Calculated properties

cubic Au₃AsSe₄ [#215]; DFT-r2SCAN; calculated electronic band gap: 0.00 eV
rhombohedral Ta₂SrBa₂O₈ [#166]; PET-OMat-S+D3(BJ) (machine-learned potential); lowest zone-center optical phonon frequency (negative if imaginary): -108.1 cm⁻¹
MgTiO3 [R32], R32 order with 75% unlike pairs; HSE06+BSE; Eb^exc of the direct-exciton ground state: 0.723 eV; lowest optically allowed excitonic transition energy: 3.735 eV; index of refraction n at a wavelength of 589 nm accounting for electron-hole attraction: 2.321 [measured: MgTiO3 (geikielite (hexagonal), R-3): refractive index 2.19 (mean index)]
monoclinic Rh₂MnSO₈ [#10]; OFR2; magnetization M: 0.25 μ_B/atom
tetragonal Pt₃FeY₂Si₄ [#115]; DFT-PBEsol; lowest zone-center optical phonon frequency (negative if imaginary): 75.87 cm⁻¹
tetragonal Bi₂LaO₄Cl [#123]; r2SCAN+rVV10; harmonic average of the effective mass of holes over crystal directions: 1.007 m₀; median optical transition energy: 6.707 eV
hexagonal iron monosulfide [#187], under an applied pressure of 6 GPa; SevenNet-l3i5 (machine-learned potential) (remark: not the ground state); atomic volume: 11.9 Å³/atom [measured: FeS (P-62c) at ambient pressure: volume 15.10 Å³/atom (diffraction)]
monoclinic C₂H₆N₄Se₂ [#14], biaxially strained by +1% in the (001) plane; HSE06+D3(BJ); electron band mass: 2.72 m₀
Sn2HfPbO6 [P4mm]; GW (G₀W₀@r2SCAN); calculated direct band gap: 3.410 eV
tetragonal NiRuSc₂ [#123]; PET-OMat-S (machine-learned potential); lowest zone-center optical phonon frequency (negative if imaginary): 139.4 cm⁻¹
cubic perovskite strontium metasilicate; SevenNet-l3i5+D3(BJ) (machine-learned potential); atomic volume: 9.9 Å³/atom [measured: SrSiO3 (C2/c): volume 14.87 Å³/atom (293 K, diffraction)]
tetragonal InLaCd₂Si [#107]; M06-SX; calculated electronic band gap: 0.00 eV
orthorhombic Pt₄AgNi₂ [#44]; PET-OMat-S (machine-learned potential); bulk modulus: 186 GPa
monoclinic C₂H₆Hg₂O₆S₂ [#15], under an applied pressure of 1.5 GPa; DFT (LDA); calculated direct band gap: 3.200 eV
Sr2HfIrO6 [C2/m], at 10 GPa; rSCAN; magnetization M: 0.10 μ_B/atom
trigonal FeBaGeO₆ [#149]; rSCAN; mean density of states in a window of roughly ±0.2 eV centred on EF: 0.534 states/eV per atom; spin polarization near the Fermi level: 78.07 %; highest spin magnetic moment among all atomic sites: 2.380 Bohr magnetons